Measurements on WSe2 (P63/mmc) find a band gap of 1.2 eV (n-type). Calculations on tungsten(IV) selenide (WSe2) (P-6m2) with r²SCAN yield a r2SCAN gap without the coupling of 1.23 eV.
When ZrTiO4 (alloy, Pbcn) is measured, the band gap is 3.65 eV (diffuse reflectance at room temperature). With r²SCAN, we obtain for zirconium titanate (ZrTiO4) (I4_1/a) a r2SCAN gap without the coupling of 3.65 eV.